crystal, system, experimental value, functional, V/N [Å3/atom]
Ag (silver), external pressure of 9 GPa, Ag (Fm-3m) at ambient pressure: volume 16.87 Å³/atom (diffraction), rSCAN, 16